HSE06 hybrid DFT gives LiZnN [F-43m] a calculated least direct gap of 1.95 eV. When it is measured, the band gap is 1.91 eV (at an unstated temperature).
HSE06 hybrid DFT gives LuBiO3 [R3c] a calculated least direct gap of 4.44 eV.
HSE06 hybrid DFT predicts that In3VO6 [Ia-3] has a calculated least direct gap of 2.23 eV, a density of 6.61 g/cm³ and an energy above competing phases of 34 meV/atom.
HSE06 hybrid DFT gives SrCeN2 [R-3m] a calculated least direct gap of 2.12 eV and a calculated band gap with spin-orbit coupling of 2.04 eV.
HSE06 hybrid DFT predicts that KPN2 [I-42d] has a calculated least direct gap of 5.28 eV.
HSE06 hybrid DFT predicts that half-Heusler LiMgSb has a calculated least direct gap of 2.47 eV, a calculated band gap with spin-orbit coupling of 1.45 eV, a density of 3.49 g/cm³ and an energy above competing phases of -82 meV/atom.
HSE06 hybrid DFT gives pyrochlore Mn2Sc2O7 a calculated least direct gap of 3.03 eV, a density of 4.75 g/cm³ and an energy above competing phases of -28 meV/atom.
r2SCAN+U+rVV10 gives Ni2SiO4 [Fd-3m] a calculated least direct gap of 3.72 eV.
HSE06+D3 predicts that CuAlP2Se6 [R3] has a calculated least direct gap of 2.25 eV, a calculated band gap with spin-orbit coupling of 2.17 eV, a density of 4.96 g/cm³ and an energy above competing phases of -48 meV/atom.
HSE06 hybrid DFT predicts that Na2BaTa2O7 [I4/mmm] has a calculated least direct gap of 3.92 eV and a calculated band gap with spin-orbit coupling of 3.55 eV.
HSE06 hybrid DFT gives 2H-CuScO2 [P63/mmc] a calculated least direct gap of 3.74 eV. In experiments on CuScO2 (3-layer polytype, R-3m), the optical gap is 3.88 eV (powder, UV-vis absorption spectra).
HSE06 hybrid DFT gives ZnScGaO4 [R3m] a calculated least direct gap of 4.21 eV, a calculated band gap with spin-orbit coupling of 4.20 eV, a density of 5.13 g/cm³ and an energy above competing phases of 34 meV/atom.